DFT results

YAgSn2S4 [P2/m] was studied in r2SCAN (remark: doubtful), where its relative permittivity ε_r (electronic contribution, averaged over directions) equals 10.95 and its orientationally averaged refractive index in the long-wavelength limit equals 3.310.
Within HSE06, tetragonal SrHfO3 [I4/mcm] (+3% biaxial strain in the (100) plane) is found to have a calculated lowest direct band-gap energy E_dir of 5.337 eV. Experimentally, SrHfO3 (Pnma) has a band gap of 6.1 eV (film, spectroscopic ellipsometry).
Within r2SCAN, manganese iron nitride (MnFe7N2) [I4/mmm] is found to have a net magnetic moment μ of 2.26 μB per atom.
Within PET-OMAD-S+D3(BJ) (machine-learned potential), Ga3 S2 Se1 Te3 Tl3 [P1] (at 2 GPa) (remark: without LO-TO splitting) is found to have a highest-frequency Γ mode without LO–TO splitting of 321 cm^-1.
Within PET-OMat-S (machine-learned potential), intermetallic V8Au [I4/mmm] (+2% biaxial strain parallel to (001)) is found to have an E_strain of 7.618 meV/atom and an average in-plane stress (tensile positive) of 4.282 GPa.
Within r2SCAN+D3(BJ)-ATM, sodium bismuth tantalum oxide (NaBi2TaO6) [R3] is found to have a directional harmonic mean hole mass ⟨1/m_h*⟩⁻¹ of 2.942 m₀.
intermetallic CoCu5 [Cmmm] was studied in r2SCAN, where its net magnetic moment μ equals 0.29 μB per atom.
Hf2Co [I4/mcm] was studied in HSE06 (remark: without LO-TO splitting), where its highest-frequency Γ mode without LO–TO splitting equals 227 cm^-1.
intermetallic ScPt2In [P4/mmm] was studied in r2SCAN, where its V/N equals 17.6 Å³ per atom.
PdSb2 [Fm-3m] was studied in PBEsol, where its V/N equals 23.2 Å³ per atom. When PdSb2 (Pa-3) is measured, the volume is 22.51 Å³/atom (diffraction).
wurtzite gallium(III) phosphide (-2.25% biaxial strain parallel to (11-20)) was studied in GFN1-xTB (tight binding), where its V/N equals 21.9 Å³ per atom. Experimentally, unstrained GaP (F-43m) has a volume of 20.24 Å³/atom (diffraction).
Br2 I1 Li1 [P63/mmc] (+2% strain applied along the [1-100] axis) was studied in r2SCAN (remark: doubtful), where its relative permittivity ε_r (electronic contribution, averaged over directions) equals 4.386 and its orientationally averaged refractive index in the long-wavelength limit equals 2.094.
Within PBEsol, intermetallic ZrCuIn [P63mc] (lattice fixed to that of ZrAuIn) is found to have a lowest optical phonon frequency at Γ (imaginary shown as negative) of 84.68 cm^-1.
magnesium lead mercury telluride (MgPb2HgTe4) [P2/m] was studied in r2SCAN (remark: without LO-TO splitting), where its highest-frequency Γ mode without LO–TO splitting equals 174 cm^-1.
Ge3 Si1 Zr8 [P422] was studied in r2SCAN, where its V/N equals 19.9 Å³ per atom.
SrO2 (strontium peroxide) [Immm] (at 5 GPa) was studied in PET-MAD-S 1.6 (machine-learned potential), where its V/N equals 14.4 Å³ per atom. As measured, SrO2 (I4/mmm) at ambient pressure has a volume of 13.76 Å³/atom (diffraction).
Within HSE06, potassium sodium gold phosphide (KNa2Au3P2) [R-3m] (shear strain of +4.5% between the [1-100] and [0001] directions) is found to have an average nearest-neighbour interatomic distance of 2.663 Å, a minimum first-shell distance around K of 3.500 Å and a d_max from K to its first coordination shell of 3.774 Å.
intermetallic CdSn [Pm-3m] was studied in PBEsol+SOC, where its DOS near E_F (about ±0.2 eV) equals 0.487 states/eV per atom and its Fermi-surface average of v_F equals 11.79 10⁵ m/s.
Within TPSSh, OsHBr6 [C2/m] is found to have a net magnetic moment μ of 0.00 μB per atom.
barium palladium copper silicide (BaPdCuSi) [R3m] was studied in PBEsol (remark: without LO-TO splitting), where its highest-frequency Γ mode without LO–TO splitting equals 312 cm^-1.
Within r2SCAN, magnesium mercury zinc telluride (Mg2HgZnTe4) [R3m] is found to have a directional harmonic mean hole mass ⟨1/m_h*⟩⁻¹ of 0.243 m₀.
intermetallic CaBi [P63/mmc] (-1.6% biaxial strain parallel to (0001)) was studied in PBEsol, where its DOS near E_F (about ±0.2 eV) equals 0.344 states/eV per atom, its Fermi-surface average of v_F equals 7.834 10⁵ m/s and its average in-plane stress (tensile positive) equals -1.391 GPa.
Cd1 Se1 Te5 Zn5 [Cm] was studied in evGW0@r2SCAN, where its calculated E_gap equals 1.90 eV.
Within LDA, S1 Se3 Te1 Zn5 [R3m] is found to have a directional harmonic mean hole mass ⟨1/m_h*⟩⁻¹ of 0.248 m₀.